Ta2NbN3 (P63/mmc, #194) was studied in hybrid DFT (HSE06), where its volume equals 10.6 Å³ per atom.
HgCdSTe (R3m, #160) was studied in DFT (PBEsol) (remark: doubtful), where its lattice thermal conductivity along the c axis at 300 K equals 1.219 W/(m K).
Within DFT (PBEsol), Pt2AuCu3 (P4/mmm, #123) is found to have a volume of 13.5 Å³ per atom.
Within DFT (r2SCAN), YNi2Si2 (I4/mmm) (+1% biaxial strain in the (110) plane) is found to have a strain normal to the (110) plane of -0.861 %.
Within r2SCAN+rVV10, β-plumbous oxide (biaxially strained by +1% in the (100) plane) is found to have a lattice constant a of 5.899 Å, a lattice constant b of 5.564 Å, a lattice constant c of 4.753 Å, a density of 9.503 g/cm³, a mean distance to the nearest neighbour of 2.224 Å and a shortest distance from O to its first shell of neighbours of 2.224 Å. In experiments on PbO (orthorhombic beta, Pbcm), a = 5.893, b = 5.49, c = 4.753 Å (powder, 295 K, Pbcm setting, neutron diffraction, on the paper's own axes). In experiments on unstrained PbO (β, orthorhombic (massicot), Pbcm), the density is 9.6 g/cm³.
Within PET-MAD-S 1.6 (machine-learned potential), La2InGa (P4/mmm) is found to have a lowest optical phonon at the zone centre (negative if imaginary) of 61.74 cm⁻¹.
Ca2PtPd (Fm-3m, #225) was studied in TPSS, where its density of states within about 0.2 eV of the Fermi level equals 0.258 states/eV per atom and its mean Fermi velocity equals 5.492 10⁵ m/s.
Nb2VMn3 (P4/mmm, #123) (biaxially strained by +2% in the (110) plane) was studied in DFT (PBEsol) (remark: without LO-TO splitting), where its highest zone-center phonon frequency equals 323 cm⁻¹.
Within hybrid DFT (HSE06), Pb2Sn2S3Se (R-3m, #166) is found to have a calculated smallest direct gap of 0.230 eV.
Sn3Ge5 (I-42m, #121) was studied in PET-OMat-S (machine-learned potential), where its formation energy equals 0.18 eV per atom.
nickel monoboride (NiB) (I41/amd, #141) was studied in hybrid DFT (HSE06) (remark: doubtful: it includes the strain energy of another functional's geometry), where its formation energy equals -0.20 eV per atom. When NiB (orthorhombic, Cmcm) is measured, the formation enthalpy is -46.4 kJ/mol, or -0.24 eV/atom (298 K).
Within hybrid DFT (HSE06), B5N2P2As (I-4m2, #119) is found to have a formation energy of -0.18 eV per atom.
Within rVV10, ZrVS4 (Cm, #8) is found to have a volume of 20.2 Å³ per atom.
Within Stillinger-Weber (force field), Cd3Zn4Se7 (R3m, #160) is found to have an elastic constant C44 of 24.26 GPa, a Poisson's ratio (Hill average) of 0.289, a longitudinal speed of sound in a polycrystal of 4.279 km/s, a transverse speed of sound in a polycrystal of 2.329 km/s and an elastic Debye temperature of 265.4 K.
LaInOSe2 (P4/nmm, #129) was studied in MACE-MPA-0 (machine-learned potential) (remark: without LO-TO splitting), where its highest zone-center phonon frequency equals 425 cm⁻¹.
Within LDA+SOC, FePdPt2 (P4/mmm, #123) is found to have a net magnetic moment of 1.01 μB per atom.